We ran CHGNet 0.3.0 (machine-learned potential) on MnFePt2Ni4 (Pmm2) ((001) biaxial strain, ε = +0.8%) and found that its strain-induced change in total energy is 0.405 meV/atom and its mean in-plane stress σ∥ (positive = tensile) is 0.660 GPa. When L12 TiAl3 (Pm-3m) is calculated with PBEsol, the average volume per atom is 15.4 Å³ per atom. When Al8P5As3 (Amm2) is calculated with PET-OMat-S (machine-learned potential), the Hill shear modulus is 43.61 GPa, the E_VRH is 109.9 GPa, the isotropic Poisson ratio (VRH) is 0.260, the estimated Vickers hardness (empirical correlation) is 6.585 GPa, the vL (polycrystal) is 6.887 km s⁻¹ and the shear sound speed (polycrystalline) is 3.925 km s⁻¹. When C12H4F4Cl2O2 (P-1) (under an applied pressure of 1 GPa) is calculated with r2SCAN+D3(BJ) (remark: without LO-TO splitting), the maximum zone-center phonon frequency (no LO-TO splitting) is 3216 cm⁻¹. We ran PET-OMat-S (machine-learned potential) on Ni3PdPt4Pb4 (I4mm) ((100) biaxial strain, ε = +1.5%) and found that its average volume per atom is 18.4 Å³ per atom. When Sr2ScIn3O8 (R-3m) is calculated with PBEsol, the me* is 0.32 m0. We ran r2SCAN on InAl2GaAs2Sb2 (Cm) and found that its lattice parameter a is 15.72 Å, its b lattice parameter is 4.253 Å, its unit-cell edge length c is 7.347 Å, its density is 4.810 g/cm^3, its nearest-neighbor distance averaged over all atoms is 2.543 Å and its conventional-cell β is 117.4 °. When BC2V6 (R-3) ((0001) biaxial strain, ε = -1%) is calculated with BEEF-vdW, the D(E) averaged from about 0.2 eV below to about 0.2 eV above EF is 0.792 states/eV per atom. We ran MACE-MPA-0 (machine-learned potential) on Ta2WMo6 (C2/m) (+1% uniaxial strain along [001]) and found that its strain-induced change in total energy is 1.574 meV/atom and its σ (uniaxial, tension positive) is 3.108 GPa. We ran AM05 on NiSeTe (P213) (remark: doubtful: it includes the strain energy of another functional's geometry) and found that its ΔHf is -0.15 eV per atom. When Cu3VSe4 (P-43m) (started as Cmm2) is calculated with r2SCAN-L (remark: doubtful: it includes the strain energy of another functional's geometry), the ΔHf is -0.53 eV per atom. We ran Stillinger-Weber (force field) on HgZnSeTe (Pmn21) (-1% uniaxial strain along [100]) and found that its strain-induced change in total energy is 0.415 meV/atom and its σ (uniaxial, tension positive) is -0.481 GPa. We ran HISS on Sb2CrO2S3 (I4/mmm) (spins alternating (110) planes) and found that its D(E) averaged from about 0.4 eV below to about 0.4 eV above EF is 0.283 states/eV per atom and its maximum spin magnetic moment on a single atom is 2.830 μB. We ran LDA on V4O9 (Pnma) (+0.5% uniaxial strain along [010]) and found that its D(E) averaged from about 0.4 eV below to about 0.4 eV above EF is 0.303 states/eV per atom, its degree of spin polarisation around EF is 37.30 % and its maximum spin magnetic moment on a single atom is 0.946 μB. We ran mTASK on CFN (Imm2) (at 2 GPa) and found that its me* is 0.93 m0. We ran HSE06 on Mn2Fe3Al4 (P-3m1) (remark: doubtful: it includes the strain energy of another functional's geometry) and found that its ΔHf is 0.00 eV per atom. When L21 NbCo2Al (under an applied pressure of 4 GPa) is calculated with HSE06, the D(E) averaged from about 0.2 eV below to about 0.2 eV above EF is 0.144 states/eV per atom, the degree of spin polarisation around EF is 86.23 % and the maximum spin magnetic moment on a single atom is 1.331 μB. Measurements on NbCo2Al (Fm-3m) at ambient pressure find an ordered moment of 0.67 μB (for Co). We ran LDA on CdMnSe2 (Cm) ((001) biaxial strain, ε = -1.6%) and found that its maximum spin magnetic moment on a single atom is 4.026 μB. When InGaS3 (P61) (-1.5% strain applied along the [0001] axis) is calculated with WC, the me* is 0.22 m0. When Fe3Co4Pd3 (P3m1) is calculated with HSEsol, the D(E) averaged from about 0.2 eV below to about 0.2 eV above EF is 0.356 states/eV per atom, the degree of spin polarisation around EF is -36.65 % and the maximum spin magnetic moment on a single atom is 3.215 μB. When hexagonal CsNiF3 (FM ordering) is calculated with r2SCAN, the lattice parameter a is 6.232 Å, the unit-cell edge length c is 5.203 Å, the density is 4.717 g/cm^3 and the nearest-neighbor distance averaged over all atoms is 2.234 Å. In the lab, CsNiF3 (P63/mmc) shows a = 6.21 Å. We ran PET-OMAD-S (machine-learned potential) on Ta2TiSi2C5 (P3m1) (P3m1-ordered, unlike-pair fraction 30%) and found that its C44 is 49.34 GPa, its highest Γ-point phonon frequency of the simulation cell is 780.2 cm⁻¹, its E_rel (reference: P3m1 ordering, 20% unlike pairs) is 30.41 meV/atom, its isotropic Poisson ratio (VRH) is 0.326, its vL (polycrystal) is 6.489 km s⁻¹ and its shear sound speed (polycrystalline) is 3.301 km s⁻¹. When BaNiCu2 (R3m) (biaxially strained by +2% in the (0001) plane, cell otherwise fixed) is calculated with r2SCAN, the nearest-neighbor distance averaged over all atoms is 2.587 Å, the d_min(Ba–first shell) is 2.896 Å and the maximum distance from Ba to its first-shell neighbors is 2.959 Å. We ran rVV10 on CS14 (R-3m) (under an applied pressure of 2 GPa) and found that its hole effective mass (harmonic mean over directions) is 3.252 m0.